compound, symmetry, experiment, method, result
tetragonal Pd1 Pt1 S2, P42/m, -, HSEsol, calculated min. direct gap 1.01 eV; calculated band gap including spin-orbit coupling 0.85 eV; crystal density 9.11 g/cm^3; signed distance to the hull of all other phases (positive above) 12 meV/atom
cubic H6 K2 Ni1 Ru1, Fm-3m, -, r²SCAN+rVV10, calculated min. direct gap 0.56 eV
omeiite (OsAs2), Pnnm, -, HSE06, calculated min. direct gap 1.59 eV
monoclinic Ag2 Hg1 Se4 Sn1, Pc, -, HSE06, calculated min. direct gap 0.64 eV
Sr3Ga2O5Cl2, I4/mmm, -, HSE06, calculated min. direct gap 4.32 eV
monoclinic Li3 O5 Tc1, Cc, -, HSE06, calculated min. direct gap 3.13 eV
thallium indium disulfide-II, R-3m, "TlInS2 (monoclinic layered, C2/c): smallest direct gap 2.28 eV (300 K, optical measurements)", r²SCANh, calculated min. direct gap 2.12 eV; crystal density 6.60 g/cm^3; signed distance to the hull of all other phases (positive above) -15 meV/atom
tetragonal As2 Cd1 Li2 Mg1, P-4m2, -, r²SCANh, calculated min. direct gap 1.80 eV; crystal density 4.17 g/cm^3; signed distance to the hull of all other phases (positive above) 2 meV/atom
tetragonal I2 O1 Rb4, I4/mmm, -, HSE06, calculated min. direct gap 1.99 eV
Na2MgSn, P63/mmc, -, HSE06, calculated min. direct gap 0.50 eV
orthorhombic Al1 As2 K2 Na1, Ibam, -, HSE06, calculated min. direct gap 2.08 eV
tetragonal potassium alanate, I41/a, -, HSE06, calculated min. direct gap 6.13 eV
orthorhombic F3 O1 Pa1, Cmcm, -, HSE06, calculated min. direct gap 5.08 eV
tetragonal N1 O2 Si1, I41/amd, -, r2SCAN, calculated min. direct gap 6.29 eV
tetragonal Ag1 Al2 Li1 Te4, I-42m, -, HSE06, calculated min. direct gap 2.02 eV
Mg7Al2O10, P-1, -, r²SCANh, calculated min. direct gap 6.57 eV; crystal density 3.64 g/cm^3
orthorhombic Be1 Li1 N1, Pnma, -, HSE06, calculated min. direct gap 4.09 eV
monoclinic I2 P1 Sr2, C2/m, -, HSE06, calculated min. direct gap 1.78 eV
tetragonal Al2 Mg1 N4 Zr1, I-4, -, HSE06, calculated min. direct gap 4.45 eV
antifluorite K2ReCl6, Fm-3m, density 3.34 g/cm³ (298 K), HSE06, calculated min. direct gap 3.09 eV; crystal density 3.16 g/cm^3
tetragonal Ba1 Cu2 Se2, I4/mmm, "Ba1 Cu2 Se2 (Pnma): band gap 1.8 eV (powder, 295 K, diffuse reflectance)", HSE06, calculated min. direct gap 1.19 eV
tetragonal Ca1 F9 Na1 Y2, I4/mmm, -, r²SCAN0, calculated min. direct gap 9.88 eV; crystal density 4.02 g/cm^3; signed distance to the hull of all other phases (positive above) 29 meV/atom
LiReO4, P-43m, -, PBE, calculated min. direct gap 4.16 eV
rhombohedral As2 Ba1 Mg2 O8, R-3, -, r2SCAN, calculated min. direct gap 4.58 eV